{"formula": "Ga5N4", "sg": "R-3m", "xc": "r2SCAN", "N(E) within ~0.2 eV of EF [states/eV per atom]": 0.047}
{"formula": "lutetium orthoarsenate", "sg": "P4/nbm", "xc": "PBEsol", "remark": "without LO-TO splitting", "maximum zone-center phonon frequency (no LO-TO splitting) [cm⁻¹]": 788, "experimental value": "LuAsO4 (I41/amd): highest zone-centre phonon = 905 cm⁻¹ (polarised Raman)"}